Computed values

Within GW (G₀W₀@PBE), InGaSe2 (R3m) is found to have a calculated band gap of 1.11 eV. Within PBE, La2NiAl7 (I41md) is found to have an E_f of -0.50 eV atom⁻¹. Within PBEsol, Na2TeO3 (sodium tellurate(IV)) (No. 28) (ε_[100] = -0.75%, uniaxial) is found to have a unit-cell edge length a of 10.52 Å, a b-axis lattice constant of 4.831 Å, a c of 3.714 Å, a density of 3.901 g/cm³, a mean distance to the closest neighbouring atom of 2.026 Å and a distance from sodium to the closest atom in its first coordination shell of 2.267 Å. Within PBEsol, In4CN3 (No. 221) is found to have a density of 8.371 g/cm³, a mean distance to the closest neighbouring atom of 2.335 Å, a unit-cell edge length a of 4.670 Å and a mean In-site bond distance (CN = 6) of 2.335 Å. AuBi3 (No. 123) (under 2 GPa) was studied in WC, where its density of states within about 0.2 eV of the Fermi energy equals 0.454 states/eV per atom and its average Fermi velocity equals 11.24 10⁵ m/s. Ho2SmLa2Co15 (No. 123) was studied in PBE, where its unit-cell edge length a equals 3.934 Å and its c equals 20.50 Å. Ge2HfTiO6 (No. 107) (under 6 GPa) was studied in PBEsol, where its hole effective mass (harmonic mean over directions) equals 0.594 mₑ. Within PET-OMat-S (machine-learned potential), RuCoNiAl6 (No. 164) (ordered P-3m1 structure with 0% unlike-atom pairs) is found to have an E_f of -0.35 eV atom⁻¹. Within rev-vdW-DF2, a 2D slab of SnGePCl (in-plane εxx = εyy = +0.75%) (remark: doubtful: the k-points may have missed a band edge, or a crossing of bands) is found to have an average electron effective mass of 0.51 mₑ. Within PBE, CuZn2O3 (No. 5) (remark: doubtful) is found to have a cell volume per atom of 12.2 A^3/atom. Within SCAN, ordered ZnSe0.5S0.5 (No. 115) (+2% isotropic strain within the (001) plane) (remark: doubtful) is found to have a lowest optical-branch frequency at the BZ center (negative for an imaginary mode) of -91.95 cm⁻¹. Within r2SCAN, hexagonal close-packed yttrium is found to have a cell volume per atom of 33.5 A^3/atom. In experiments on it, the volume is 33.01 Å³/atom (diffraction). Within r²SCAN+rVV10, Cu2InAlO4 (No. 10) (-2.4% isotropic strain within the (001) plane) is found to have an average electron effective mass of 0.54 mₑ. inverse perovskite lithium strontium hydride (No. 221) was studied in HSE06, where its calculated minimum vertical band gap equals 3.895 eV. In3P2As (No. 156) was studied in PBE0, where its calculated band gap equals 1.67 eV. MnPdTi2O6 (No. 146) was studied in PET-OMat-S (machine-learned potential) (remark: without LO-TO splitting), where its highest Γ-point phonon frequency equals 646 cm⁻¹.